r²SCAN run on Ca2CuZn4Si3 (#21) finished: a-axis length = 5.718 angstrom, unit-cell parameter b = 5.755 angstrom, length of lattice vector c = 10.61 angstrom
r²SCAN run on InGa4As3Sb2 (#160), Pb substituting for Ga (next to 3 As and 1 Sb), sublattice concentration 1/12 finished: a-axis length = 4.253 angstrom, length of lattice vector c = 51.83 angstrom, mean distance between the dopant and its 4 nearest neighbours = 2.866 angstrom, change in average atomic volume = 2.713 %
r²SCAN run on V4ZnGeC2 (P-6m2), N substituting for C, 1 in 8 finished: a-axis length = 2.948 angstrom, length of lattice vector c = 12.52 angstrom, mean distance between the dopant and its 6 nearest neighbours = 2.000 angstrom, change in average atomic volume = -0.301 %
HSE06 run on orthorhombic barium disilicide, F substituting for Si (site 2 of 3), sublattice concentration 1/16 finished: a-axis length = 9.154 angstrom, unit-cell parameter b = 6.729 angstrom, length of lattice vector c = 11.43 angstrom, mean distance between the dopant and its 3 nearest neighbours = 2.574 angstrom, change in average atomic volume = 0.437 %
r²SCAN run on Y8InSn5 (#82) finished: a-axis length = 9.305 angstrom, length of lattice vector c = 9.314 angstrom
r2SCAN+D3(BJ) run on Zr2S3Se (C2/m), P substituting for Se, 1 in 6 finished: a-axis length = 16.22 angstrom, unit-cell parameter b = 3.694 angstrom, length of lattice vector c = 12.25 angstrom, mean distance between the dopant and its 3 nearest neighbours = 2.565 angstrom, change in average atomic volume = -1.028 %
r²SCAN run on CsVSe3 (#20) finished: a-axis length = 7.651 angstrom, unit-cell parameter b = 13.31 angstrom, length of lattice vector c = 5.750 angstrom, mass per unit volume = 4.772 g/cm^3, nearest-neighbor distance averaged over all atoms = 2.607 angstrom, shortest nearest-neighbor distance = 2.298 angstrom
r²SCAN run on Fr3K2AgSb2 (R-3m) finished: a-axis length = 6.349 angstrom, length of lattice vector c = 29.79 angstrom
r²SCAN run on LiTlPb2O6 (#146) finished: a-axis length = 5.587 angstrom, length of lattice vector c = 14.64 angstrom
PBEsol run on ScSi2TaO8 (#119) finished: a-axis length = 6.489 angstrom, length of lattice vector c = 5.916 angstrom, mass per unit volume = 5.467 g/cm^3, nearest-neighbor distance averaged over all atoms = 1.704 angstrom, average nearest-neighbor distance around Si (CN = 4) = 1.631 angstrom
r²SCAN run on PtAg3 (#221), Al substituting for Pt, sublattice concentration 1/8 finished: a-axis length = 4.049 angstrom, mean distance between the dopant and its 12 nearest neighbours = 2.855 angstrom, change in average atomic volume = -0.171 %
r²SCAN run on Mn3Al4 (#139), Zn substituting for Mn (8-fold site), sublattice concentration 1/15 (remark: doubtful: the cells may be in different spin or electronic states, so their differences needn't come from the stated change) finished: a-axis length = 3.129 angstrom, length of lattice vector c = 20.66 angstrom, mean distance between the dopant and its 8 nearest neighbours = 2.662 angstrom, change in average atomic volume = -0.078 %
r²SCAN run on Ta3TiC4 (#139) finished: a-axis length = 4.442 angstrom, length of lattice vector c = 8.859 angstrom
PBEsol run on SrAl, (11-20) surface slab, film thickness ~9 Å finished: a-axis length = 7.738 angstrom, unit-cell parameter b = 8.661 angstrom, nearest-neighbor distance averaged over all atoms = 2.955 angstrom, distance between the outermost atomic planes = 6.821 angstrom
r²SCAN run on Bi2Se3O10 (#15), Te substituting for Se (4-fold site), sublattice concentration 1/6 finished: a-axis length = 16.14 angstrom, unit-cell parameter b = 7.669 angstrom, length of lattice vector c = 8.132 angstrom, mean distance between the dopant and its 4 nearest neighbours = 1.819 angstrom, change in average atomic volume = 3.325 %
PBEsol run on YMn2Si2 (I4/mmm) finished: a-axis length = 3.844 angstrom, length of lattice vector c = 10.23 angstrom; vs observed: a = 3.929, c = 10.417 Å (powder X-ray diffraction)